We ran r2SCAN on ordered BaCaZn0.5Cd0.5 [Amm2, No. 38] and found that its volume per atom is 41.2 Å³ per atom.
When MoFe2Pt [I-4m2, No. 119] is calculated with LDA, the average DOS within approximately ±0.2 eV of the Fermi level is 0.996 states/eV per atom, the ⟨vF⟩ is 3.115 10⁵ m/s, the spin polarisation of the electronic states near the Fermi level is -7.80 %, the largest local spin magnetic moment μ_spin is 1.736 μB, the MAE (positive for easy axis) is -0.052 meV/atom and the magnetocrystalline anisotropy constant K (K > 0 for an easy axis) is -0.672 MJ/m³.
We ran PBEsol on Nd2Ru2Al2C [C2/m, No. 12] and found that its density ρ is 7.125 g/cc, its ⟨dNN⟩ is 2.275 Å, its length of lattice vector a is 10.91 Å, its lattice constant b is 4.218 Å, its cell length c is 7.297 Å and its β angle of the conventional unit cell is 129.4 degrees.
When Ti3Sn [Pm-3m, No. 221] is calculated with TM (remark: doubtful), the ⟨vF⟩ is 1.981 10⁵ m/s.
When Ga3Se2S [P3m1, No. 156] (+0.75% equibiaxial strain in (0001)) is calculated with MS2 (remark: doubtful: the cell may not be fully relaxed), the hole effective mass (harmonic mean over directions) is 0.388 m0.
When ZnPtF6 [R-3, No. 148] is calculated with HSE06, the calculated band gap Eg is 4.32 eV.
We ran OFR2 on Rh2Pd7 [Fmmm, No. 69] and found that its average DOS within approximately ±0.2 eV of the Fermi level is 1.720 states/eV per atom, its spin polarisation of the electronic states near the Fermi level is -13.54 % and its largest local spin magnetic moment μ_spin is 0.833 μB.
In the lab, Li2GeF6 (P321) shows a volume of 10.48 Å³/atom (diffraction). We ran HSE06 on Li2GeF6 [R3, No. 146] and found that its volume per atom is 10.9 Å³ per atom.
We ran LDA on Pt7In [Fm-3m, No. 225] (lattice parameters set to Hg7In values) and found that its average DOS within approximately ±0.2 eV of the Fermi level is 2.572 states/eV per atom.
We ran EAM (force field) on Pt2PdNi3 [P2/m, No. 10] and found that its isotropic shear modulus μ (Hill approximation) is 56.54 GPa, its VRH Young's modulus is 155.3 GPa, its Hill-averaged Poisson ratio is 0.373, its polycrystalline longitudinal elastic wave velocity vl is 4.369 km/s, its isotropic aggregate VS is 1.964 km/s and its Debye temperature derived from elastic moduli is 282.7 K.
We ran HSE06 on Y2Al3Si2 [C2/m, No. 12] and found that its K0 is 91 GPa.
We ran rev-vdW-DF2 on Hf3SSe2Te3 [P3m1, No. 156] (-0.8% equibiaxial strain in (0001)) and found that its volume per atom is 26.5 Å³ per atom.
We ran r2SCAN on KCaPO4 [P21/c] (remark: doubtful) and found that its hole effective mass (harmonic mean over directions) is 6.178 m0.
When Sc2CI2 [R-3m, No. 166] (initial space group R-3m) is calculated with SCAN+rVV10, the E_f is -1.23 eV/atom.
We ran r2SCAN on YbPd2Pt [P4/mmm] (+0.8% biaxial strain in the (001) plane) and found that its calculated band gap Eg is 0.00 eV.
When Mg3Mn3Se2Te4 [P3m1] is calculated with HSE12s, the net spin moment is 1.25 μB per atom.
In experiments on unstrained AgAlS2 (chalcopyrite, I-42d), the band gap is 3.13 eV. When chalcopyrite AgAlS2 [I-42d] (-1% biaxial strain in the (100) plane) is calculated with PBEsol+D3, the calculated minimum vertical band gap is 2.114 eV.
We ran r2SCANh on PbN3Br [P2_1/m, No. 11] (lattice parameters set to PbN3Cl values) and found that its calculated band gap Eg is 3.72 eV.
When ordered Cd0.5Hg0.5S [Pna2_1, No. 33] (-0.75% equibiaxial strain in (001)) is calculated with HSE06, the calculated minimum vertical band gap is 1.283 eV, the hole effective mass (harmonic mean over directions) is 0.313 m0, the energy relative to the unstrained structure is 0.898 meV/atom and the avg. in-plane stress (+ = tension) is -0.745 GPa.
When AsCl3 [R-3, No. 148] (pressure: 4 GPa) is calculated with G0W0+BSE, the binding energy of the lowest zero-momentum exciton is 0.670 eV, the optical gap (lowest bright exciton) is 4.703 eV and the index of refraction at 589 nm (excitons included) is 2.134.
We ran evGW@r2SCAN on BeZnSe2 [Cm, No. 8] and found that its calculated band gap Eg is 3.76 eV.
When Zr4SnTe10 [C2/m, No. 12] is calculated with r2SCAN+D3(BJ), the density ρ is 6.231 g/cc, the ⟨dNN⟩ is 2.897 Å, the length of lattice vector a is 35.35 Å, the lattice constant b is 3.983 Å, the cell length c is 6.661 Å and the β angle of the conventional unit cell is 90.10 degrees.
We ran r2SCAN on CoCu3 [Cmmm, No. 65] and found that its mL (most magnetic element) is 0.089 μB, its Hill-averaged Poisson ratio is 0.339, its polycrystalline longitudinal elastic wave velocity vl is 5.177 km/s, its isotropic aggregate VS is 2.553 km/s and its Debye temperature derived from elastic moduli is 378.7 K.
We ran PET-OMat-S (machine-learned potential) on FeCoPd5 [R3m, No. 160] (remark: without LO-TO splitting) and found that its ω_max(Γ) is 260 cm-1.
We ran PBEsol on MoRu [R-3m, No. 166] and found that its volume per atom is 14.4 Å³ per atom.
When Sr2MgS3 [P-3m1, No. 164] is calculated with r2SCAN, the hole effective mass (harmonic mean over directions) is 0.552 m0, the isotropic shear modulus μ (Hill approximation) is 33.36 GPa, the VRH Young's modulus is 84.26 GPa, the elastic constant C11 is 95.79 GPa and the elastic constant C12 is 41.90 GPa.
We ran AM05 on FeRu4In5 [P4/mmm, No. 123] (pressure: 10 GPa) and found that its net spin moment is 0.20 μB per atom.
When Y3Se2S2 [C2/m, No. 12] is calculated with BEEF-vdW, the average DOS within approximately ±0.2 eV of the Fermi level is 0.354 states/eV per atom.
We ran MACE-MPA-0 (machine-learned potential) on AgRu7 [Fm-3m, No. 225] and found that its polycrystalline longitudinal elastic wave velocity vl is 6.322 km/s, its isotropic aggregate VS is 3.526 km/s and its Debye temperature derived from elastic moduli is 482.2 K.
We ran r2SCAN+SOC on Nb8Sn3AuC4 [Imm2] (at 3 GPa) and found that its average DOS within approximately ±0.4 eV of the Fermi level is 0.478 states/eV per atom.
We ran r2SCAN on Ni5GaSi [P4/mmm, No. 123] and found that its average DOS within approximately ±0.2 eV of the Fermi level is 0.926 states/eV per atom.
When Ti2Cr [I4/mmm, No. 139] is calculated with MACE-MPA-0 (machine-learned potential), the volume per atom is 14.8 Å³ per atom.